HfPtSi (F-43m, cubic) by GW (G0W0 from PBE) → theoretical VBM–CBM gap 1.6 eV
Na2NCl (P-6m2, hexagonal) by SCAN → mean density of states in a window of roughly ±0.2 eV centred on EF 0.281 states/eV per atom
ScAl3N4 (P3m1) by SevenNet-0 (machine-learned potential) → average volume per atom 12 Å³ per atom
WVSi2 (Pmm2), +3.6% biaxial strain in the (010) plane by PET-OMAD-S (machine-learned potential) → average volume per atom 14 Å³ per atom
Sr4In2PN (Amm2, orthorhombic), +1% uniaxial strain parallel to [100] by PET-OMAD-S (machine-learned potential) → average volume per atom 29 Å³ per atom
Al4P3As (Amm2, orthorhombic) by DFT (PBEsol) → reciprocal of the direction-averaged inverse hole effective mass 0.308 mₑ
InAl2 (I4/mmm, tetragonal), P = 12 GPa by DFT-LDA (remark: doubtful) → mean carrier speed at the Fermi energy 11.81 10⁵ m/s
Hf2CN (Imma, orthorhombic) by PET-OMat-S (machine-learned potential) → average volume per atom 12 Å³ per atom
SrCaZr2O6 (Cmmm, orthorhombic) by r2SCAN+rVV10 → aggregate shear-wave velocity VS 4.429 km s⁻¹, Debye temperature (elastic) 615.0 K
Al3NP2 (I-4m2, tetragonal) by SevenNet-l3i5 (machine-learned potential) (remark: without LO-TO splitting) → highest-frequency Γ mode without LO–TO splitting 505 cm⁻¹
HfSSe (P3m1) by r2SCAN+rVV10 (remark: doubtful: it includes the strain energy of another functional's geometry) → formation energy per atom -1.7 eV atom⁻¹
HfTi4C2N3 (R3m, rhombohedral) by PET-OMat-S (machine-learned potential) (remark: without LO-TO splitting) → highest-frequency Γ mode without LO–TO splitting 672 cm⁻¹
MgCdZn2O4 (P3m1, trigonal), P3m1-type order, 30% pairs of dissimilar atoms by DFT (PBEsol) → mass density 5.344 g/cm³, mean NN distance 1.991 angstrom, lattice constant a 3.312 angstrom, lattice parameter c 21.68 angstrom
PaC (Fm-3m) by DFT-LDA → average volume per atom 16 Å³ per atom
GeY2S4 (I-4m2, tetragonal) by DFT-LDA → theoretical minimum vertical band gap 1.332 eV
Ba2LaCu2BiO7 (Pmm2, orthorhombic) by DFT (PBEsol) → average volume per atom 15 Å³ per atom
SnSiO4 (C2, monoclinic), ε_biax = +1.2% in the (010) plane by DFT (PBEsol) → electron effective mass 0.64 mₑ
ReSSe (P3m1, trigonal) by PBE+D3(BJ) → mean density of states in a window of roughly ±0.4 eV centred on EF 0.728 states/eV per atom
In3GaAs2P2 (R3m, rhombohedral) by PET-OMAD-S (machine-learned potential) → average volume per atom 25 Å³ per atom
sphalerite-type cadmium(II) selenide by vdW-DF-C09 (remark: without LO-TO splitting) → highest-frequency Γ mode without LO–TO splitting 181 cm⁻¹ [observed: zone-centre TO phonon 169 cm⁻¹ (zincblende, 300 K)]
SrMg (Pm-3m, cubic) by PBEsol+D3(BJ) (remark: without LO-TO splitting) → highest-frequency Γ mode without LO–TO splitting 185 cm⁻¹
Hg2Zn6S7Se (P3m1, trigonal) by SevenNet-0 (machine-learned potential) → lowest Γ-point phonon frequency excluding acoustic modes (imaginary reported as negative) 20.85 cm⁻¹
lithium niobite (LiNbO2), ε_biax = -0.5% in the (0001) plane by DFT (PBE) → average volume per atom 10 Å³ per atom [observed: unstrained LiNbO2 (P63/mmc): volume 9.66 Å³/atom (diffraction)]
iron monoselenide, nanosheet, +3% in-plane biaxial strain by DFT (PBE) (remark: doubtful) → workfunction 4.5 eV